Cd4Nb5Ta (Cmmm, orthorhombic); PET-MAD-S 1.6 (machine-learned potential); atomic volume: 19.3 Å^3/atom
Al2NbZr3C2 (P3m1, trigonal); PET-OMAD-S (machine-learned potential); atomic volume: 16.2 Å^3/atom
AgAu5 (P-62m, hexagonal); GGA-PBEsol; atomic volume: 17.0 Å^3/atom
GdKTe4 (P4/nbm, tetragonal); r²SCAN; atomic volume: 34.8 Å^3/atom; vs expt.: volume 33.85 Å³/atom (diffraction)
MoZrO4 (Cmmm, orthorhombic); GGA-PBEsol; atomic volume: 12.0 Å^3/atom
CaMg5AlIn (C2/c); rMS-RPBEl; atomic volume: 24.5 Å^3/atom
Zn2MgO3 (Pmn21, orthorhombic); PET-MAD-S 1.6 (machine-learned potential); atomic volume: 11.8 Å^3/atom
magnesium zirconium trioxide (MgZrO3) (R3c, rhombohedral); GGA-PBEsol; atomic volume: 11.4 Å^3/atom
Ta2NbCo9 (R-3m); MACE-MPA-0 (machine-learned potential); atomic volume: 12.2 Å^3/atom
Pd2K4H6BrCl (Imm2, orthorhombic); HSE06; atomic volume: 19.9 Å^3/atom
Cu2LiNa2FrP2 (C2/m, monoclinic); HSE06; atomic volume: 24.8 Å^3/atom
Mg2BN2Br (C2/c, monoclinic); PET-MAD-S 1.6 (machine-learned potential); atomic volume: 15.4 Å^3/atom
PtEr (Pnma, orthorhombic); GGA-PBEsol; atomic volume: 21.3 Å^3/atom
Sr5S4Se (C2/m); HSE06; atomic volume: 28.1 Å^3/atom
CsYbS2 (R-3m); HSE06; atomic volume: 27.9 Å^3/atom
AuCa2O2Cl (R-3m, rhombohedral); HSE06; atomic volume: 19.1 Å^3/atom
Sr2BaTe2S (C2/c, monoclinic); MACE-MPA-0 (machine-learned potential); atomic volume: 36.8 Å^3/atom
AlAuNiHf (P-3m1, trigonal); GGA-PBEsol; atomic volume: 16.0 Å^3/atom
CaRhNiSi2 (I-4m2); GGA-PBEsol; atomic volume: 15.6 Å^3/atom
NiPtSb4 (P2/m, monoclinic); GGA-PBEsol; atomic volume: 22.1 Å^3/atom
NaTaBr6 (C2/m); PET-OMat-S+D3(BJ) (machine-learned potential); atomic volume: 30.9 Å^3/atom
In2La2Tl3RbO8 (C2/m, monoclinic); MACE-MPA-0 (machine-learned potential); atomic volume: 18.1 Å^3/atom
Mg2SiGeO6 (C2/m, monoclinic); MACE-MPA-0 (machine-learned potential); atomic volume: 8.9 Å^3/atom
Al7Nb6 (R-3m, rhombohedral); GGA-PBEsol; atomic volume: 16.0 Å^3/atom
BaSr2Ag3O6 (C2/m); MACE-MPA-0 (machine-learned potential); atomic volume: 16.1 Å^3/atom
Zn3Ti (P63/mmc, hexagonal); vdW-DF-C09; atomic volume: 14.1 Å^3/atom; vs expt.: Zn3Ti (Pm-3m): volume 15.20 Å³/atom (diffraction)
Y2SSeH2 (P-3m1, trigonal); r²SCAN; atomic volume: 15.9 Å^3/atom
AuPdCa2 (Cmmm, orthorhombic); GGA-PBEsol; atomic volume: 21.8 Å^3/atom
Au3AgTa6 (Amm2, orthorhombic); r²SCAN; atomic volume: 17.5 Å^3/atom
Ga8Pd6Mg (R-3, rhombohedral); GGA-PBEsol; atomic volume: 16.2 Å^3/atom
In3Ga3PAs5 (R3); PET-OMat-S (machine-learned potential); atomic volume: 26.2 Å^3/atom
Ga2Y2La (Fmmm, orthorhombic); r²SCAN; atomic volume: 27.5 Å^3/atom